DFT results

Within DFT (r2SCAN), tetragonal Sc$_4$PdPt$_2$ in I4/mmm, #139 is found to have a K$_0$ of 114 GPa.

Within DFT (r2SCAN), L12 ScGa$_3$ in Pm$\bar{3}$m, #221 is found to have a K$_0$ of 83 GPa.

Within DFT (r2SCAN), body-centered cubic vanadium is found to have a K$_0$ of 194 GPa. In experiments on it, the bulk modulus is 158 GPa.

Within DFT (r2SCAN), TaNb in Cmmm is found to have a K$_0$ of 189 GPa.

Ba2CuO2Se in P4/mmm was studied in DFT (r2SCAN), where its K$_0$ equals 69 GPa.

tetragonal BaCdPF in P4/nmm, #129 was studied in r2SCAN+rVV10, where its K$_0$ equals 56 GPa.

Within DFT (PBEsol), tetragonal ordered Hf$_{0.5}$Zr$_{0.5}$N in P4/mmm, #123 is found to have a K$_0$ of 278 GPa.

orthorhombic NiVTe$_2$ in Pmna, #53 was studied in DFT (r2SCAN), where its K$_0$ equals 26 GPa.

Within DFT (r2SCAN), cubic Tb$_3$Al in Pm$\bar{3}$m, #221 is found to have a K$_0$ of 51 GPa.

Within DFT (r2SCAN), hexagonal Nb$_2$CP in P6$_3$/mmc, #194 is found to have a K$_0$ of 233 GPa.

cubic tantalum monocarbide was studied in r2SCAN+rVV10, where its K$_0$ equals 346 GPa. In the lab, TaC (Fm-3m) shows a bulk modulus of 330 GPa (298 K, isothermal).

orthorhombic Tm$_6$Fe$_2$Cd in Immm, #71 was studied in DFT (r2SCAN), where its K$_0$ equals 56 GPa.

Heusler ScCu$_2$Al was studied in DFT (r2SCAN), where its K$_0$ equals 119 GPa.

Within DFT (r2SCAN), rhombohedral Y$_2$N in R$\bar{3}$m, #166 is found to have a K$_0$ of 80 GPa.

Within DFT (r2SCAN), GaSbO4 in I41md is found to have a K$_0$ of 214 GPa.

Within DFT (r2SCAN), triclinic Mo$_9$Ni$_7$P$_6$ in P$\bar{1}$, #2 is found to have a K$_0$ of 260 GPa.

Within DFT (r2SCAN), orthorhombic Er$_2$Ni$_2$Al in Immm, #71 is found to have a K$_0$ of 102 GPa.

Within DFT (r2SCAN), V2AlC MAX phase in P63/mmc is found to have a K$_0$ of 186 GPa. When it is measured, the bulk modulus is 152 GPa (sound velocities).

Within r2SCAN+rVV10, tetragonal La$_2$ZnBi$_4$ in P$\bar{4}$m2, #115 is found to have a K$_0$ of 57 GPa.

Within r2SCAN+rVV10, BaCdSbF in P4/nmm is found to have a K$_0$ of 46 GPa.

Within DFT (r2SCAN), rock-salt MgSe in Fm-3m is found to have a K$_0$ of 66 GPa. In the lab, it shows a bulk modulus of 62.8 GPa (powder, energy-dispersive X-ray diffraction under pressure).

Within r2SCAN+U, rhombohedral CaNi$_4$O$_8$ in R$\bar{3}$m, #166 is found to have a K$_0$ of 107 GPa.

Y2MnC4 in Ibam was studied in DFT (r2SCAN), where its K$_0$ equals 120 GPa.

Within DFT (r2SCAN), cubic La$_3$BiO$_6$ in Ia$\bar{3}$, #206 is found to have a K$_0$ of 118 GPa.

Within DFT (r2SCAN), hexagonal MnAl$_2$Si in P6$_3$/mmc, #194 is found to have a K$_0$ of 132 GPa.

Within DFT (r2SCAN), tetragonal LaMn$_2$Si$_2$ in I4/mmm, #139 is found to have a K$_0$ of 87 GPa.

Within DFT (r2SCAN), Co2Sn3S3 in R-3 is found to have a K$_0$ of 99 GPa.

Within DFT (r2SCAN), orthorhombic SrSc$_2$Te$_4$ in Pnma, #62 is found to have a K$_0$ of 47 GPa.

Within DFT (r2SCAN), K2Cd3F8 in R-3m is found to have a K$_0$ of 38 GPa.

triclinic ScTi$_9$N$_9$ in P$\bar{1}$, #2 was studied in DFT (r2SCAN), where its K$_0$ equals 259 GPa.

tetragonal Ta$_2$Ni$_9$Cu in P4/mmm, #123 was studied in DFT (r2SCAN), where its K$_0$ equals 228 GPa.

orthorhombic La$_3$Ni$_4$P$_4$ in Immm, #71 was studied in DFT (r2SCAN), where its K$_0$ equals 120 GPa.